DFT results

Crystal & Space group & Case & observed & Functional & Remark & Ionization potential [eV] \\
\hline
In₂Ga₂SeSTe₂ & - & 2D sheet & - & PBE & doubtful & 5.42 \\
TiSnPtSe6 & Cm & sheet, 1 layer & - & PBE+D3(BJ) & - & 5.30 \\
chalcopyrite CuGaSe2 & I-42d & (110) surface, 5.9 Å film & - & LDA & - & 5.36 \\
SnSSe & No. 12 & 2D sheet, 2 layers & - & LDA & - & 6.29 \\
CaF₂ (111) surface & No. 225 & 15.6 Å film & CaF2 (Fm-3m): ionisation energy = 11.96 eV (printed as work function, Fermi energy plus half the gap) & PBE & - & 8.11 \\
ZrGeO4 & I-4m2 & (100) surface, 3.8 Å film & - & PBE & - & 7.73 \\
ZrNCl & - & Br_Cl in a sheet, 1 in 8 & - & PBE & doubtful & 6.41 \\
CrCl₃ & No. 12 & 2D sheet, 2 layers & - & HSE03 & - & 8.22 \\
Al₂AsSb (112̄0) surface & No. 160 & 6.3 Å film & - & HSE06@PBE & - & 5.39 \\
SnSi₃ (101̄0) surface & No. 164 & 14.0 Å film, hydrogen-capped & - & PBE & - & 4.18 \\
wurtzite SiC (112̄0) surface & - & 6.2 Å film, hydrogen-capped & - & r2SCAN & - & 5.47 \\
Mo₄SSe₇ & No. 8 & 2D sheet, 2 layers & - & r2SCAN+rVV10 & doubtful & 5.18 \\
CdSiAs₂ & - & thin (112̄0)-oriented layer, about 8 Å thick (on the ordered crystal's own axes), with Sb for the outermost As & - & PW91 & - & 4.58 \\
MgZnO₂ (110) surface & No. 123 & 6.4 Å film & - & PBEsol & - & 4.53 \\
Li₂SiO₃ (110) surface & No. 36 & 13.7 Å film & - & r2SCAN+D4 & - & 7.13 \\
SiO2 & - & (001) film, about 9 Å thick & - & PBE & - & 8.08 \\
β-InSe & P63/mmc & sheet, 2 layers & - & PBE+D3(BJ) & - & 5.67 \\
Nb₂CO₂Se (100) surface & No. 4 & 16.3 Å film & - & HSE06@PBE & - & 6.71 \\
MoWS₄ & No. 12 & 2D sheet, 3 layers & - & r2SCAN & - & 5.41 \\
SnO₂ & No. 186 & 2D sheet, 3 layers & SnO2 (P42/mnm): ionisation energy = 7.9 eV (valence band maximum relative to vacuum) & r2SCAN+D3(BJ) & doubtful & 8.68 \\
RbBH₄ & - & thin (001)-oriented layer, about 10 Å thick (on the ordered crystal's own axes), with Cl for the outermost H & - & revPBE & - & 3.72 \\
Mg2PCl & P-6m2 & (11-20) surface, 6.7 Å film & - & r2SCAN & - & 5.01 \\
GaAlNAs (112̄0) surface & No. 156 & 5.3 Å film & - & PBE & - & 4.99 \\
InGa₃Sb₄ (112̄0) surface & No. 160 & 11.2 Å film & - & PBE0 & - & 5.18 \\
In₂PAs (112̄0) surface & No. 160 & 6.3 Å film & - & r2SCAN+D4 & - & 5.25 \\
CaPbTe₂ & - & thin (112̄0)-oriented layer, about 9 Å thick ({110} on the underlying cubic axes), with Se for the outermost Te & - & LDA & - & 4.71 \\
2H-WS₂ & No. 194 & 2D sheet, 1 layer & WS2 (R3m): ionisation energy = 5.74 eV (film, 1 layer) & PBE0@PBE & - & 6.28 \\
Li₄NH (001) surface & No. 88 & 12.3 Å film & - & PBE+D4 & - & 2.38 \\
WMoS₃Se & No. 8 & 2D sheet, 3 layers & - & HSE06@PBE & doubtful & 5.82 \\
Ag₂GeS₃ (010) surface & No. 36 & 7.0 Å film & - & PBE & - & 5.74 \\
Hg₂Zn₃S₄Se (010) surface & No. 44 & 7.9 Å film & - & vdW-DF-cx & - & 5.38 \\
HfTiO4 & C2 & (100) surface, 7.3 Å film & - & PBE & - & 7.69 \\